Within PBE+D3(BJ), HfSn3S2Se6 (space group P3m1) is found to have a V/N of 24.6 Å³/atom.
Within DFT-PBE, Mg₂Li₂NP (space group R3m) is found to have a calculated E_gap of 0.68 eV.
Within optB88-vdW, TiZrGe₂ (space group Pmmn) is found to have a formation energy per atom of -0.48 eV per atom.
Sn₇Si₅ (space group P3m1) (biaxial ε∥ = -3%, (0001) plane) was studied in DFT-PBEsol, where its V/N equals 27.2 Å³/atom.
Within PBE+D3(BJ), GaS (space group R3̄m) (under uniaxial strain of -3% in the [11̄00] direction) is found to have a V/N of 21.4 Å³/atom. Measurements on unstrained GaS (P63/mmc) find a volume of 21.57 Å³/atom (diffraction).
Within DFT-PBE, fluorite-type NiSi₂ (+5.4% shear deformation between [001] and [110]) is found to have a lowest Γ-point phonon frequency excluding acoustic modes (imaginary reported as negative) of 279.1 cm-1.
Within DFT-PBEsol, Ti₃SeS₂ (space group P6̄m2) (ε = +1% along [0001], all other strain components zero) (remark: doubtful) is found to have a DOS within ~0.2 eV of EF of 0.222 states/eV per atom.
In₂Ca₂O₅ (space group Ima2) (biaxial ε∥ = +0.5%, (001) plane) was studied in DFT-PBE, where its strain energy per atom equals 0.446 meV per atom and its mean biaxial stress (tension positive) equals 0.998 GPa.
AlGa₅P₃As₃ (space group Cm) (under uniaxial strain of +2% in the [100] direction) was studied in DFT (LDA), where its conduction-band effective mass equals 0.08 m0.
α-Ga was studied in DFT-PBE, where its bulk modulus K equals 49 GPa. In the lab, Ga (Cmce) shows a bulk modulus of 56.9 GPa (α).
Within DFT-r2SCAN, Ni₇Hf₄Ge₆ (space group Im3̄m) (under uniaxial strain of +1.6% in the [001] direction) is found to have a V/N of 14.2 Å³/atom.
Within DFT (LDA), Ge3C (space group P3m1) (remark: without LO-TO splitting) is found to have a highest phonon wavenumber at q = 0 (without LO–TO splitting) of 675 cm-1.